Formula & Space group & System & experimental value & Functional & Volume [Å3/atom] \\
\hline
Sc$_{2}$BN$_{3}$ & C2/m & - & - & PET-OMAD-S (machine-learned potential) & 10.5 \\
TiRhAs & F$\bar{4}$3m & +1% [111] uniaxial strain & unstrained TiRhAs (Pnma): volume 14.88 Å³/atom (diffraction) & r²SCAN & 16.8 \\
AlB2-type CrB$_{2}$ & - & biaxial ε$_{∥}$ = +2.25%, (11$\bar{2}$0) plane & unstrained CrB2 (P6/mmm): volume 7.82 Å³/atom (diffraction) & MACE-MPA-0 (machine-learned potential) & 7.8 \\
ScAlTa$_{2}$O$_{8}$ & Cmmm & - & - & HSE & 11.1 \\
TiSeTe & P$\bar{3}$m1 & - & - & rVV10 & 25.0 \\
cubic perovskite CsYbCl$_{3}$ & - & +0.8% [110] uniaxial strain & - & SG4 & 30.2 \\
MgSnO$_{3}$ & R3c & - & - & r²SCAN & 11.1 \\
TiP-type ZrAs & - & under an applied pressure of 10 GPa & ZrAs (P63/mmc) at ambient pressure: volume 20.16 Å³/atom (diffraction) & PET-OMAD-S (machine-learned potential) & 18.5 \\